Simulation summary

## Zn$_3$S$_2$Se [I$\bar{4}$m2]
PBEsol results
lattice parameter a: 3.856 Å
c: 16.34 Å
theoretical density: 4.636 g/cm³
mean NN distance: 2.347 Å

## Nb [Im-3m], at 5 GPa
PBEsol results
lattice parameter a: 3.241 Å
theoretical density: 9.060 g/cm³
mean NN distance: 2.807 Å
minimum distance from Nb to its nearest neighbors: 2.807 Å
maximum first-shell bond length around niobium: 2.807 Å
relative volume change: -2.608 %
experiment: Nb (Im-3m) at ambient pressure: density = 8.57 g/cm³ (at STP); Nb (bcc, Im-3m) at ambient pressure: a = 3.29 Å (298 K)

## TaMo$_3$N$_4$ [P$\bar{6}$m2]
r2SCAN results
lattice parameter a: 2.871 Å
c: 11.42 Å
theoretical density: 10.69 g/cm³
mean NN distance: 2.171 Å

## w-BN [P63mc]
PBEsol results
lattice parameter a: 2.542 Å
c: 4.205 Å
theoretical density: 3.502 g/cm³
mean NN distance: 1.560 Å
average distance d$_{avg}$ from B to the 4 nearest atoms: 1.563 Å
experiment: a = 2.55 Å (wurtzite, 300 K), density = 3.49 g/cm³ (wurtzite, calculated from X-ray data)

## L12 Pt$_3$Sn [Pm$\bar{3}$m]
PBEsol results
lattice parameter a: 4.007 Å
theoretical density: 18.18 g/cm³
mean NN distance: 2.833 Å
minimum distance from Sn to its nearest neighbors: 2.833 Å
maximum first-shell bond length around tin: 2.833 Å
experiment: a = 3.998 Å (Cu3Au type (L1_2), from Sn-rich two-phase alloys, X-ray diffraction)

## TiMoCu$_2$ [Pmmm]
PBEsol results
lattice parameter a: 2.652 Å
unit cell dimension b: 3.888 Å
c: 5.197 Å
theoretical density: 8.396 g/cm³
mean NN distance: 2.581 Å

## antifluorite lithium sulfide
PBEsol results
remark: doubtful
lattice parameter a: 5.695 Å
experiment: a = 5.71 Å (fluorite, X-ray diffraction)

## L21 YPd$_2$Sn
PBEsol results
lattice parameter a: 6.694 Å
theoretical density: 9.309 g/cm³
mean NN distance: 2.899 Å
experiment: a = 6.716 Å (polycrystal, powder X-ray diffraction)

## calcite (calcium carbonate)
PBEsol results
lattice parameter a: 5.007 Å
c: 16.86 Å
theoretical density: 2.725 g/cm³
mean NN distance: 1.506 Å
average distance d$_{avg}$ from Ca to the 6 nearest atoms: 2.350 Å
experiment: a = 4.99, c = 17.002 Å (trigonal), density = 2.71 g/cm³ (calcite, 298 K)

## cubic rhenium trioxide, under an applied pressure of 10 GPa
PBEsol results
lattice parameter a: 3.703 Å
theoretical density: 7.660 g/cm³
mean NN distance: 1.851 Å
minimum distance from Re to its nearest neighbors: 1.851 Å
maximum first-shell bond length around rhenium: 1.851 Å
relative volume change: -3.496 %
experiment: ReO3 (Pm-3m) at ambient pressure: density = 7.43 g/cm³; ReO3 (cubic, Pm-3m) at ambient pressure: a = 3.75 Å

## chalcopyrite-type NaPN$_2$, biaxially strained by +3% in the (001) plane
PBEsol results
lattice parameter a: 5.123 Å
c: 6.779 Å
theoretical density: 3.060 g/cm³
mean NN distance: 1.861 Å
minimum distance from P to its nearest neighbors: 1.657 Å
maximum first-shell bond length around phosphorus: 1.657 Å
experiment: unstrained NaPN2 (I-42d): a = 4.972, c = 6.976 Å (diffraction)

## Ga$_2$SeS [R3m]
rev-vdW-DF2 results
lattice parameter a: 3.698 Å
c: 23.57 Å
theoretical density: 4.469 g/cm³
mean NN distance: 2.417 Å

## Ru$_2$RhPt [P4mm]
PBEsol results
lattice parameter a: 2.683 Å
c: 7.660 Å
theoretical density: 15.06 g/cm³
mean NN distance: 2.647 Å

## delta-AuSn, biaxially strained by +2% in the (11$\bar{2}$0) plane
PBEsol results
lattice parameter a: 4.371 Å
c: 5.651 Å
theoretical density: 11.50 g/cm³
mean NN distance: 2.845 Å
minimum distance from Au to its nearest neighbors: 2.826 Å
maximum first-shell bond length around gold: 2.871 Å
experiment: unstrained AuSn (NiAs type, P63/mmc): a = 4.32, c = 5.52 Å; unstrained AuSn (δ, P63/mmc): density = 11700 kg/m³

## rutile germanium dioxide [P4$_2$/mnm], biaxially strained by -0.5% in the (001) plane
PBEsol results
lattice parameter a: 4.399 Å
c: 2.892 Å
theoretical density: 6.207 g/cm³
mean NN distance: 1.884 Å
minimum distance from O to its nearest neighbors: 1.884 Å
maximum first-shell bond length around oxygen: 1.904 Å
experiment: unstrained GeO2 (P42/mnm): a = 4.396 Å (298 K, X-ray powder diffraction); unstrained GeO2 (tetragonal, P42/mnm): density = 6.239 g/cm³ (298 K)

## Co$_2$ZrSi$_2$ [I4/mmm], under an applied pressure of 15 GPa
PBEsol results
lattice parameter a: 3.623 Å
c: 9.390 Å
theoretical density: 7.149 g/cm³
mean NN distance: 2.303 Å
minimum distance from Co to its nearest neighbors: 2.178 Å
maximum first-shell bond length around cobalt: 2.178 Å

## fluorite-type mercuric fluoride
r2SCAN results
lattice parameter a: 5.563 Å
theoretical density: 9.206 g/cm³
mean NN distance: 2.409 Å
minimum distance from Hg to its nearest neighbors: 2.409 Å
maximum first-shell bond length around mercury: 2.409 Å
experiment: a = 5.55 Å (fluorite type (C1))

## zinc-blende AlAs [F-43m]
PBEsol results
lattice parameter a: 5.681 Å
theoretical density: 3.691 g/cm³
mean NN distance: 2.460 Å
minimum distance from As to its nearest neighbors: 2.460 Å
maximum first-shell bond length around arsenic: 2.460 Å
experiment: a = 5.656 Å (zinc blende), density = 3.73 g/cm³ (300 K)

## 2H-aluminum nitride
PBEsol results
lattice parameter a: 3.114 Å
c: 4.984 Å
theoretical density: 3.253 g/cm³
mean NN distance: 1.891 Å
average distance d$_{avg}$ from N to the 4 nearest atoms: 1.894 Å
experiment: a = 3.11, c = 4.979 Å (hexagonal), density = 3.26 g/cm³ (wurtzite, 300 K)

## 2H-SiGe, biaxially strained by +2.4% in the (0001) plane
r2SCAN results
lattice parameter a: 3.997 Å
c: 6.417 Å
theoretical density: 3.768 g/cm³
mean NN distance: 2.422 Å
minimum distance from Ge to its nearest neighbors: 2.422 Å
maximum first-shell bond length around germanium: 2.438 Å

## TiTaVC$_2$ [R3m]
PBEsol results
lattice parameter a: 3.031 Å
c: 21.38 Å
theoretical density: 8.895 g/cm³
mean NN distance: 2.096 Å

## VWSi4 [P4/mmm]
PBEsol results
lattice parameter a: 3.158 Å
c: 7.784 Å
theoretical density: 7.426 g/cm³
mean NN distance: 2.540 Å

## gamma titanium aluminide
PBEsol results
lattice parameter a: 2.795 Å
c: 4.038 Å
theoretical density: 3.941 g/cm³
mean NN distance: 2.795 Å
minimum distance from Al to its nearest neighbors: 2.795 Å
maximum first-shell bond length around aluminum: 2.825 Å
experiment: TiAl (L1_0, P4/mmm): density = 3.89 g/cm³; TiAl (tetragonal P4/mmm): a = 2.831, c = 4.067 Å (phase in multiphase Ta-doped Ti-Al alloy, XRD Rietveld refinement)

## rock-salt TiN [Fm-3m], +0.8% uniaxial strain along [111]
PBEsol results
lattice parameter a: 4.209 Å
theoretical density: 5.510 g/cm³
mean NN distance: 2.105 Å
minimum distance from N to its nearest neighbors: 2.105 Å
maximum first-shell bond length around nitrogen: 2.105 Å
average lateral strain: -0.210 %
experiment: unstrained TiN (Fm-3m): a = 4.249 Å; unstrained TiN (cubic, Fm-3m): density = 5.44 g/cm³ (theoretical (X-ray) density)

## YAlN$_2$ [P3m1]
PBEsol results
lattice parameter a: 3.459 Å
c: 5.436 Å
theoretical density: 4.241 g/cm³
mean NN distance: 1.977 Å

## beta-cesium chloride
PBEsol results
lattice parameter a: 6.900 Å
theoretical density: 3.404 g/cm³
mean NN distance: 3.450 Å
average distance d$_{avg}$ from Cl to the 6 nearest atoms: 3.450 Å
experiment: a = 7.11 Å (β (rock salt), above 730 K), density = 3.23 g/cm³ (halite type, high-temperature phase)

## α-germanium telluride [R3m], biaxially strained by -2.4% in the (0001) plane
r2SCAN results
lattice parameter a: 4.086 Å
c: 11.37 Å
theoretical density: 6.066 g/cm³
mean NN distance: 2.782 Å
minimum distance from Te to its nearest neighbors: 2.782 Å
maximum first-shell bond length around tellurium: 3.307 Å
experiment: unstrained GeTe (rhombohedral, R3m): a = 4.156, c = 10.663 Å, density = 6.19 g/cm³

## ScInN$_2$ [P4/mmm]
r2SCAN results
lattice parameter a: 3.238 Å
c: 4.623 Å
theoretical density: 6.432 g/cm³
mean NN distance: 2.290 Å
minimum distance from In to its nearest neighbors: 2.290 Å
maximum first-shell bond length around indium: 2.312 Å

## Ti2CuAl [I4/mmm]
PBEsol results
lattice parameter a: 3.862 Å
c: 7.873 Å
theoretical density: 5.267 g/cm³
mean NN distance: 2.731 Å

## α-Zr$_2$N$_2$S
r2SCAN results
lattice parameter a: 3.619 Å
c: 6.438 Å
theoretical density: 5.514 g/cm³
mean NN distance: 2.275 Å
experiment: a = 3.605, c = 6.421 Å (powder, diffraction)

## fluorite-type barium fluoride
PBEsol results
lattice parameter a: 6.132 Å
theoretical density: 5.051 g/cm³
mean NN distance: 2.655 Å
average distance d$_{avg}$ from Ba to the 8 nearest atoms: 2.655 Å
experiment: a = 6.196 Å (fluorite, 298 K), density = 4.89 g/cm³ (undoped)

## LiAlSi [F$\bar{4}$3m]
r2SCAN results
lattice parameter a: 5.910 Å
theoretical density: 1.995 g/cm³
mean NN distance: 2.559 Å
experiment: a = 5.922 Å (MgAgAs type)